DFT results

We ran r2SCAN on SnSiGe$_{2}$ [Pmm2, #25] (remark: doubtful: it includes the strain energy of another functional's geometry) and found that its formation energy is 0.08 eV/atom. We ran PET-OMat-S (machine-learned potential) on TiSiC2 [Cm] (-0.8% biaxial strain in the (001) plane) and found that its volume is 11.8 Å³/atom. When GaN [P63/mmc] (at 3 GPa) is calculated with HSE06@PBE, the calculated band gap is 2.29 eV. In the lab, GaN (P63mc) at ambient pressure shows a band gap of 3.44 eV (direct). We ran LAK on lead zirconate titanate 50/50 [Pmm2, #25] (remark: doubtful: it includes the strain energy of another functional's geometry) and found that its formation energy is -2.76 eV/atom. We ran PBEsol on zinc-blende carborundum and found that its volume is 10.4 Å³/atom. Experiment gives it a volume of 10.35 Å³/atom (diffraction). When HfTiTa2Si4 [Pmm2] is calculated with rev-vdW-DF2 (remark: doubtful: the cell isn't fully relaxed), the volume is 16.3 Å³/atom. We ran PET-OMat-S (machine-learned potential) on rock-salt LaSe [Fm-3m] and found that its volume is 28.4 Å³/atom. Experimentally, it has a volume of 27.60 Å³/atom (diffraction). When α-pentatantalum trisilicide (biaxial ε$_{∥}$ = +1%, (001) plane) is calculated with SevenNet-l3i5 (machine-learned potential), the energy relative to the unstrained cell is 2.790 meV/atom and the mean in-plane stress, positive in tension is 2.757 GPa. When CoFe [Cmmm, #65] is calculated with PBEsol, the density is 8.704 g/cm³, the mean distance to the nearest neighbour is 2.413 Å, the lattice constant a is 2.783 Å, the lattice constant b is 3.991 Å, the lattice constant c is 3.943 Å and the shortest distance from Co to another atom is 2.413 Å. Measurements on CoFe (wairauite, Pm-3m) find a density of 8.23 g/cm³ (calculated from X-ray cell). When In$_{4}$TeSe$_{2}$S [R3m, #160] is calculated with LDA, the lowest optical phonon at the zone centre (negative if imaginary) is 22.13 cm⁻¹. When BN [P-6m2] is calculated with vdW-DF2, the lowest optical phonon at the zone centre (negative if imaginary) is 34.81 cm⁻¹. When Sn$_{2}$HfS$_{6}$ [P$\bar{3}$m1, #164] (biaxial ε$_{∥}$ = -2%, (0001) plane) is calculated with PBE+D3(BJ), the hole mass (harmonic mean over directions) is 0.382 m_e, the energy relative to the unstrained cell is 9.355 meV/atom and the mean in-plane stress, positive in tension is -3.423 GPa. When wurtzite GaSb [P63mc] (+1.2% uniaxial strain along [11-20]) is calculated with SevenNet-l3i5 (machine-learned potential), the lowest optical phonon at the zone centre (negative if imaginary) is 42.77 cm⁻¹. We ran PET-OMat-S (machine-learned potential) on VTaTe$_{4}$ [P2/m, #10] (remark: doubtful: it relaxed to a cell whose proportions differ from the given one's by over 8%) and found that its bulk modulus is 15 GPa. We ran vdW-DF on HfMoPt8 [P-1] (-2.4% uniaxial strain along [001]) and found that its volume is 16.5 Å³/atom. When Fe$_{4}$PtNi$_{3}$ [C2/m, #12] (biaxial ε$_{∥}$ = +2%, (001) plane) is calculated with PET-OMat-S (machine-learned potential), the energy relative to the unstrained cell is 10.56 meV/atom and the mean in-plane stress, positive in tension is 6.688 GPa.